First-principles data

Crystal & Symmetry & System & Theory & Remark & Result & lab value \\
\hline
Pt4YCa3 & Pm & - & DFT (r2SCAN) & - & shear modulus of elasticity 32 GPa; Young's modulus (Y) 83 GPa & - \\
rhombohedral Al4C3 & - & - & DFT (r2SCAN) & - & e-ph coupling parameter for 0.1 excess electrons per atom using the r²SCAN functional 2.48; α²F-weighted log-average phonon energy from r2SCAN with 0.1 excess electrons per atom 19.7 meV; Tc (anisotropic, r2SCAN, 0.1 e⁻/atom doping) 48.1 K; SC transition temperature (r2SCAN, electron-doped, 0.1 e⁻/atom) 48.3 K & - \\
Ga3Cu7Th2 & P2/m & - & DFT (r2SCAN) & - & ħω_p (r²SCAN) 4.22 eV; electrical resistivity of a square nanowire 8 nm wide at 300 K (r2SCAN) 37.8 micro-ohm cm; electrical resistivity due to phonon scattering at 77 K, calculated with Ziman's formula and the r2SCAN functional 4.72 micro-ohm cm; Drude relaxation time at 300 K 10.7 fs; temperature coefficient of the phonon-limited resistivity at 300 K in r2SCAN 0.352 % per K; ρ_max/ρ_min over crystal directions in r2SCAN 1.25 & - \\
Lu2MgS4 & Fd-3m & (100) surface & DFT (r2SCAN) & may be polar & surface energy per unit area 0.9 J m⁻² & - \\
Al2SbAs & P-4m2 & - & r2SCAN+rVV10 & - & volume 26 Å³/atom & - \\
SnSr4N4 & P-1 & - & r2SCAN, Reuss's bound at 300 K & - & BR (300 K, r2SCAN) 70.8 GPa & - \\
TlBa2NbO6 & C2/m & (11-2) surface & DFT (r2SCAN) & - & surface energy per unit area 1.0 J m⁻² & - \\
GaMg & I4_1/a & - & DFT (r2SCAN) & - & volume 19 Å³/atom & volume = 19.16 Å³/atom (diffraction) \\
Mg2WN3 & C2/c & - & DFT (r2SCAN) & - & ΔHf -0.9 eV atom⁻¹ & - \\
Er2Be2GeO7 & P-421m & - & r2SCANh, of the electrons alone, at long wavelengths & - & birefringence 0.036; optical refractive index 1.846 & - \\
MnV6Si & Pm-3 & gap: HSE06 & Meep, on r2SCAN & - & mask's best-focus shift between two pitches 11.5 nm; contrast for dense lines and spaces on the mask 92.2 % & - \\
Al4In4Mn4Y & I4/mmm & - & DFT-PBEsol & - & average phonon-limited current spin polarization 47 %; largest phonon-limited transport spin polarisation along any direction 50 %; abs(mean current spin polarization), e–ph scattering only 47 %; electron-phonon resistivity at 300 K along the direction of highest conductivity 32.54 micro-ohm cm & - \\
As2P3Se9 & P21/c & - & a photodiode's simulation (drift-diffusion, with HSE06's gap and AMSET on r2SCAN's bands) & - & bandwidth-efficiency product 0.00 GHz & - \\
Ga2GeSe & I-42d & - & DFT (r2SCAN) & - & calculated bandgap energy 0.8 eV & - \\
Tl3S2 & Pm & (1 0 0) facet & r2SCAN+rVV10 & - & surface energy per unit area 0.3 J m⁻² & - \\
Ho2Co12Si7 & P-6 & - & DFT (r2SCAN) & - & ΔHf -0.5 eV atom⁻¹ & - \\